Simulation summary

## Nb₃Ga in P4₂/n
r2SCAN+rVV10 results
density: 8.29 g/cm³
energy above competing phases: 86 meV/atom
cohesive energy: 6.04 eV/atom
states at Fermi level: 0.83 per eV per atom

## Nb₆PtCu(312) in Pm3̄
r2SCAN meta-GGA results
work function: 3.90 eV

## In24RuSi11S36 in P1
HSE06 hybrid DFT results
computed band gap: 0.82 eV

## fcc Ir in Fm-3m, neutral Ir vacancy, Ir-rich
r2SCAN meta-GGA results
defect formation energy: 1.65 eV
experiment: Ir (Fm-3m): vacancy formation energy 1.97 eV

## TlBa8Ag7Te8F8 in I-4m2, (102) surface
r2SCAN+rVV10 results
surface energy: 0.46 J/m2

## ZnAs2 in P21/c, (110) surface
r2SCAN meta-GGA results
surface energy: 0.45 J/m2

## Pb₂Nb₂O₇ in Cmc2₁
HSE06 hybrid DFT results
net moment: 0.00 μB/atom

## zinc-blende BeSe in F-43m
HSE06 hybrid DFT results
bulk modulus in HSE06: 80 GPa
shear modulus in HSE06: 58 GPa
Young's modulus in HSE06: 140 GPa
experiment: bulk modulus 92 GPa (zincblende)

## HfCoAl₂(010) in Cmcm
RPBE results
adsorption energy of CO by RPBE: -1.72 eV

## MnNi5P in P4/mmm
r2SCAN meta-GGA results
energy of formation: -0.34 eV/atom

## Li₃YPt₂ in P3̄m1
r2SCAN meta-GGA results
density: 8.23 g/cm³
energy above competing phases: 47 meV/atom
cohesive energy: 4.06 eV/atom
states at Fermi level: 0.39 per eV per atom

## La₈Ir₂₄Al₁₅Ge in Cmm2
r2SCAN meta-GGA results
density: 12.25 g/cm³
energy above competing phases: 48 meV/atom
cohesive energy: 6.32 eV/atom
states at Fermi level: 0.54 per eV per atom

## Ti2WSi2 in P4/mbm, (201) surface
DFT (PBEsol) results
work function: 4.61 eV

## Na2CuAs in Cmcm
r2SCAN+rVV10 results
computed band gap: 0.84 eV

## Ta₆ReAu in P4/mmm
r2SCAN+rVV10 results
energy of formation: -0.14 eV/atom

## Cu₂GeTe₂S in Cc, neutral S vacancy
r2SCAN+rVV10 results
change of the net moment by a vacancy: 0.00 μB

## Ba₁₂PtAu₆ in R3̄
r2SCAN+rVV10 results
energy of formation: -0.57 eV/atom

## ZrP₂ (zirconium diphosphide) in Pnma, (210) surface
r2SCAN+rVV10 results
surface energy: 1.37 J/m2

## Sc₆SbSe₅ in C2/m
r2SCAN+rVV10 results
net moment: 0.00 μB/atom

## Fe₂Co₂Al(0001) in R3̄m
r2SCAN meta-GGA results
surface energy: 2.74 J/m2

## PdRh₂Se₄ in C2/m
r2SCAN meta-GGA results
bulk modulus: 88 GPa

## HfZnAl in Imma, (011) surface
RPBE results
adsorption energy of O by RPBE: -2.22 eV
adsorption energy of CO by RPBE: -2.04 eV
adsorption energy of O less that of CO by RPBE: -0.18 eV

## Ca₂Pt₇ZnP₃ in I4̄m2
r2SCAN meta-GGA results
net moment: 0.00 μB/atom

## Ni3B in Pnma
r2SCAN+rVV10 results
volume: 9.1 Å³/atom
experiment: volume 9.48 Å³/atom (293 K, diffraction)